First-principles data

According to DFT-PBEsol, hexagonal niobium platinum germanide NbPtGe (space group P63mc) has a density of states within about 0.2 eV of the Fermi level of 0.715 states/eV per atom, a shear modulus (Hill average) of 59.44 GPa, a Young's modulus (Hill average) of 161.3 GPa, an elastic constant C11 of 314.9 GPa, an elastic constant C12 of 197.2 GPa and an elastic constant C13 of 136.6 GPa.

According to PBE0, SrSn3Se4 (space group Pm-3m) (remark: doubtful: it includes the strain energy of another functional's geometry) has an energy of mixing from SnSe and SrSe in the Fm-3m structure of 79.72 meV/atom.

At the mBEEF level, rhombohedral lutetium scandium aluminum oxide LuSc2AlO6 (space group R3) (remark: doubtful: the cell isn't fully relaxed) shows an energy of formation of -3.62 eV/atom.

According to DFT-HSE06, HfTa2Al4 (space group I4/mmm) has a shear modulus (Hill average) of 100.1 GPa, a Young's modulus (Hill average) of 244.8 GPa, an elastic constant C11 of 253.5 GPa, an elastic constant C12 of 110.6 GPa, an elastic constant C13 of 74.31 GPa and an elastic constant C33 of 300.3 GPa.

At the LMBJ level, tetragonal potassium cadmium tin sulfide K2CdSnS4 (space group I-42m) (P = 3 GPa) shows a calculated smallest direct gap of 3.361 eV.

At the r²SCAN+rVV10 level, hexagonal aluminum sulfide AlS (space group P63/mmc) (P = 6 GPa) shows a volume of 19.3 Å³/atom.

According to DFT-r2SCAN, orthorhombic titanium tin oxide TiSn3O8 (space group Immm) has a volume of 11.7 Å³/atom.

At the DFT (LDA) level, orthorhombic Ge2SSeTe2 (space group Imm2) shows a lowest optical phonon at the zone centre (negative if imaginary) of 44.34 cm⁻¹.

According to DFT-PBEsol, tetragonal intermetallic LaSc4 (space group I4/mmm) ([001] axis strained uniaxially by +1.2%) has a lowest optical phonon at the zone centre (negative if imaginary) of 58.66 cm⁻¹.

According to DFT-PBEsol, Hf3VCN3 (space group Pmmm) (on the lattice of Hf3TiCN3) has a spin polarisation near the Fermi level of 29.30 %.

According to GFN1-xTB (tight binding), TlGa3Al2P6 (space group P3m1) has an elastic constant C44 of 26.68 GPa, a Poisson's ratio (Hill average) of 0.283, a longitudinal speed of sound in a polycrystal of 5.218 km/s, a transverse speed of sound in a polycrystal of 2.869 km/s and an elastic Debye temperature of 332.6 K.

At the optPBE-vdW level, orthorhombic intermetallic TaPd2 (space group Immm) (biaxial ε∥ = +3.6%, (001) plane) shows a volume of 16.7 Å³/atom. As measured, unstrained TaPd2 (Immm) has a volume of 15.36 Å³/atom (diffraction).

According to DFT-r2SCAN, hexagonal lanthanum yttrium scandium oxide La2YScO6 (space group P-6m2) has a hole mass (harmonic mean over directions) of 1.593 m_e, a highest zone-centre vibration of the computed cell of 646.5 cm⁻¹ and an energy of mixing from LaYO3 and LaScO3 in the P-6m2 structure of 16.92 meV/atom.

According to DFT-r2SCAN, rhombohedral potassium zinc antimonide K4ZnSb2 (space group R-3m) has a lowest optical phonon at the zone centre (negative if imaginary) of 25.85 cm⁻¹.

According to rMS-RPBEl, orthorhombic magnesium scandium oxide MgSc3O (space group Pmmm) has a volume of 19.2 Å³/atom.

According to MACE-MPA-0 (machine-learned potential), monoclinic strontium magnesium telluride SrMg5Te6 (space group C2/m) has a shear modulus (Hill average) of 23.15 GPa, a Young's modulus (Hill average) of 58.72 GPa, a Poisson's ratio (Hill average) of 0.268, a longitudinal speed of sound in a polycrystal of 3.933 km/s, a transverse speed of sound in a polycrystal of 2.214 km/s and an elastic Debye temperature of 239.9 K.